We ran HSE06@PBE on the (100) surface of beta-Ga2O3 [C2/m] (11.9 Å film) and found that its EA is 4.4 eV. Measurements on it find an electron affinity of 4 eV (single crystal, (100) face, photoemission spectroscopy).